Crystal	Symmetry	System	Method	Result	experimental value
LaSrCsF<sub>6</sub>	I4mm, #107	-	PBE0	computed bandgap 8.10 eV	-
Rh<sub>2</sub>BaSi<sub>2</sub>	P2<sub>1</sub>/c, #14	-	r²SCAN, with independent particles	365 nm k value of the film 1.93; real part of the film's complex refractive index at 365 nm 2.08	-
Ba2Bi3	Immm	(121) surface	r²SCAN+rVV10	surface formation energy 0.50 J m⁻²	-
perovskite calcium zirconium sulfide	Pnma, #62	-	DD-r²SCANH with spin-orbit coupling	computed bandgap 2.17 eV	-
β-tantalum oxynitride	-	-	HSE06+D3	net magnetization 0.00 Bohr magnetons per atom	-
Al<sub>6</sub>Pd<sub>5</sub>	P-3m1, #164	(01-13) facet	r²SCAN	work function 4.64 eV	-
Ga<sub>2</sub>ZnMg	Pnma, #62	(100) facet	r²SCAN	work function 3.67 eV	-
silicon monoselenide	Pmna, #53	(010) facet	r²SCAN+rVV10	surface formation energy 0.09 J m⁻²	-
Cu<sub>3</sub>Ti	Pmmn, #59	-	r²SCAN, from the Fermi surface	average plasma frequency ω<sub>p</sub> 3.61 eV	-
Sn<sub>2</sub>Ti<sub>6</sub>Si	P-62m, #189	-	r²SCAN	mean atomic volume 17.9 Å3/atom	-
Sn<sub>3</sub>Ti<sub>5</sub>	P6<sub>3</sub>/mcm, #193	-	r²SCAN+rVV10	net magnetization 0.00 Bohr magnetons per atom	-
Ca(N3)2	Fddd	-	Boltzmann equation in r²SCAN	fractional contribution of intermode tunnelling to κ<sub>ph</sub> at T = 300 K from the phonon Boltzmann equation in r2SCAN 23.00 %; κ<sub>ph</sub> anisotropy ratio (max/min, 300 K, r2SCAN-BTE) 1.63; minimum principal component of κ<sub>ph</sub>(300 K) from the BTE at the r²SCAN level 1.77 W m-1 K-1; mean relative phonon linewidth at 300 K (BTE, r2SCAN) 4.60 %; Tr(κ<sub>L</sub>)/3 (r2SCAN, T = 300 K) 2.46 W m-1 K-1	-
TbFeB	P4/nmm	(001) surface	r²SCAN	surface formation energy 0.74 J m⁻²	-
orthorhombic sodium tantalate	Pnma, #62	-	PBE0	computed bandgap 4.93 eV	band gap 3.96 eV (perovskite)
CsI<sub>2</sub>F	P4/mmm, #123	-	r²SCAN+rVV10	net magnetization 0.00 Bohr magnetons per atom	-
SrMn(SeO3)2	P21/c	-	r²SCAN+U	formation enthalpy -1.80 eV per atom	-
Bi2CdO2Se2	P42/nmc	-	r²SCAN+rVV10	density ρ 8.30 g/cm^3; formation energy ΔE<sub>cp</sub> relative to the most competing phases 16 meV atom⁻¹; E<sub>coh</sub> per atom 3.49 eV per atom	-
Sn<sub>2</sub>CaSb<sub>2</sub>	R-3m, #166	-	r²SCAN+rVV10	G-modulus 30 GPa; tensile modulus 72 GPa	-
Rb<sub>4</sub>OCl<sub>2</sub>	I-42d, #122	-	r²SCAN+rVV10	formation enthalpy -1.76 eV per atom	-
ScTi2N2	Immm	-	r²SCAN with the coupling to phonons	electronic heat capacity coefficient γ<sub>el</sub> (r2SCAN functional) 9.98 mJ/(mol K²)	-
tellurobismuthite (bismuth telluride)	-	-	r²SCAN+rVV10	computed smallest direct band-gap energy E<sub>g</sub>,dir 0.74 eV	smallest direct gap 0.18 eV
SnGeO<sub>4</sub>	Cmmm, #65	-	r²SCAN+rVV10	density ρ 6.67 g/cm^3; formation energy ΔE<sub>cp</sub> relative to the most competing phases 50 meV atom⁻¹; E<sub>coh</sub> per atom 5.03 eV per atom	-
Sn<sub>5</sub>Mn<sub>8</sub>	Pnma, #62	-	r²SCAN	r²SCAN fraction of the positive part of CTE(300 K) compensated by modes with γ<sub>i</sub> < 0 0.00 %; mean linear thermal expansion coefficient at 300 K within the full quasi-harmonic approximation (r2SCAN) 19.2 10⁻⁶/K; Eα² at 300 K (Young's modulus E, mean linear CTE α from r2SCAN) 33.4 J/(m³ K²)	-
AlInAg<sub>2</sub>Se<sub>4</sub>	I-4, #82	-	PBEsol, with HSE06's band energies	relative contribution of acoustic phonons to the resistivity for conduction electrons, to the nearest 5 per cent 5 %; electron momentum relaxation time 72 fs; electron mobility μ<sub>e</sub> along the most favorable axis, from full electron–phonon matrix elements 850 cm²/(V s); magnitude of the Seebeck coefficient at an electron concentration of 10¹⁸ cm⁻³ in that model 230 μV/K; n-type density-of-states effective mass from HSE06 bands 0.14 m0; μ<sub>e</sub> ⊥ c (tetragonal, trigonal or hexagonal) 820 cm²/(V s)	-
clinopyroxene magnesium metagermanate	-	-	derived from AMSET without the carriers' screening of phonons (r²SCAN's bands fitted to HSE06's, with spin-orbit coupling), and from the phonons' Boltzmann equation (r²SCAN)	dimensionless figure of merit at 900 K, optimised over electron concentration, with the phonon thermal conductivity scaled from 300 K 0.0439	-
Cu<sub>2</sub>AgSbS<sub>4</sub>	I-42m, #121	-	r²SCANh	computed bandgap 0.71 eV	-
MnGa2Se4	I-42m	-	r²SCAN	site magnetic moment (max.) 4.27 μ_B; saturation magnetization 0.00 T; energy by which FM order is favored over the best competing order -10 meV per magnetic atom	MnGa2Se4 (I-4): ordered moment 4.8 μB (for Mn, neutron powder diffraction at 4.2 and 3 K)
LiGe<sub>2</sub>Te<sub>3</sub>	C2/m, #12	-	r²SCAN+rVV10	mean atomic volume 28.4 Å3/atom	-
PtZnNa<sub>2</sub>O<sub>4</sub>	P2/c, #13	-	r²SCAN	bulk modulus B 120 GPa	-
GaZnAgS<sub>3</sub>	Cm, #8	-	HSE06 with spin-orbit coupling where it matters, averaged at 300 K, over all directions	average hole effective mass (HSE06) 0.99 m0	-
6H-barium ruthenate	-	-	r²SCAN	bulk modulus B 146 GPa	-
Ce<sub>2</sub>K<sub>2</sub>Se<sub>5</sub>	Cmce, #64	-	r²SCAN+rVV10	density ρ 4.94 g/cm^3; formation energy ΔE<sub>cp</sub> relative to the most competing phases 55 meV atom⁻¹; E<sub>coh</sub> per atom 4.43 eV per atom	-